compound, symmetry, system, functional, remark, static dielectric constant, lab value
MgCdGe2O6, "R3, #146", -, GGA-PBEsol, -, 12.1, -
antifluorite Rb2S, -, at 6 GPa, LDA, -, 5.1, -
K2O6BrCl, "R3m, #160", -, GGA-PBEsol, -, 6.4, -
smithsonite (ZnCO3), -, -, GGA-PBEsol, -, 9.9, "static permittivity = 9.58 (powder, coaxial line at 900 MHz)"
B1 MgSe, -, +1.8% [110]/[001] shear strain, GGA-PBEsol, -, 17.5, -
BeZnSeTe, P3m1, -, GGA-PBEsol, -, 9.3, -
Li2CP2, I4/mmm, -, GGA-PBEsol, doubtful, 14.1, -
BInN2, "I-42d, #122", -, GGA-PBEsol, -, 14.3, -
YGaN2, "P-4m2, #115", -, GGA-PBEsol, -, 13.4, -
trigonal Mg3As2, -, -, GGA-PBEsol, doubtful, 23.3, -
SnSiO3, "R-3, #148", -, GGA-PBEsol, -, 9.9, -
K2MgZnF6, "Fm-3m, #225", -, LDA, -, 7.7, -
Cs4H3F, "Pm-3m, #221", -, GGA-PBEsol, -, 11.1, -
B2 RbCl, -, in the unit cell of CsCl, GGA-PBEsol, -, 17.1, unstrained RbCl (Fm-3m): static permittivity = 5 (at 2 MHz)
Lu2InN3, "P-3m1, #164", -, GGA-PBEsol, -, 42.7, -
Li2InGaTe4, "I-4, #82", -, GGA-PBEsol, -, 10.1, -